Simulation summary

r²SCAN run on Ra4Nb4O11 (space group P4/mmm, #123) finished: crystallographic density Dx = 8.43 g cm⁻³, decomposition energy (negative if stable) = 91 meV per atom, E_coh per atom = 6.13 eV atom⁻¹, density of states at the Fermi level = 0.24 per eV per atom
r²SCAN run on Ba4Nb4O11(0 0 1) surface (space group P4/mmm, #123) finished: WF = 1.72 eV
r2SCAN+U run on pyrophanite (manganese titanate), (10-17) facet finished: specific surface energy = 0.96 J/m^2
r2SCAN+rVV10 run on DyIrGe2 (space group Immm, #71) (remark: 4f moments left out) finished: net spin moment = 0.00 Bohr magnetons per atom
r²SCAN run on YVFe11 (space group Imm2) finished: cell volume per atom = 13.3 Å³ per atom
r2SCAN+rVV10 run on alpha-zinc metaphosphate finished: cell volume per atom = 11.2 Å³ per atom [experimental value: volume = 11.31 Å³/atom (diffraction)]
r2SCAN+rVV10 run on Zn3BeSe4 (space group I-42m, #121) finished: crystallographic density Dx = 5.16 g cm⁻³, decomposition energy (negative if stable) = 9 meV per atom, E_coh per atom = 3.32 eV atom⁻¹
r2SCAN+DMFT at 600 K run on Ca3Mo2O7 (space group Cc, #9) finished: DMFT fractional weight of one magnetic ion species in the states at the poorer gap edge = 0.00 %
r2SCAN+rVV10 run on stannite-type Cu2CdSiTe4 finished: shear modulus = 24 GPa, Young's modulus of elasticity = 62 GPa
HSE run on Ba3SiI2 (space group Fddd, #70) finished: calculated electronic band gap = 0.64 eV
r²SCAN run on Ti3InO(2 1 1) surface (space group Pm-3m, #221) finished: specific surface energy = 1.59 J/m^2
r²SCAN run on niobium-germanium (space group P42/n, #86), no spin finished: crystallographic density Dx = 8.34 g cm⁻³, E_coh per atom = 6.17 eV atom⁻¹, density of states at the Fermi level = 0.602 per eV per atom [experimental value: Nb3Ge (β-W type, Pm-3n): density = 8.47 g/cm³ (X-ray density)]
r²SCAN run on cuspidine-type Gd4Ga2O9 (remark: the magnetic order is undecided) finished: maximum magnetic moment on an individual atom = 6.86 Bohr magnetons, μ0M = 0.00 T, energy by which FM order is favored over the best competing order = -3 meV per magnetic atom
HSE06+D3 run on CaPO3F·2H2O (space group P-1, #2) finished: net spin moment = 0.00 Bohr magnetons per atom
r²SCAN run on Mg3MnNi2 (space group Fd-3m, #227) finished: shear modulus = 50 GPa, Young's modulus of elasticity = 122 GPa
r2SCAN+U run on delafossite LaCuO2 (space group R-3m, #166) finished: cell volume per atom = 18.1 Å³ per atom [experimental value: volume = 18.10 Å³/atom (diffraction)]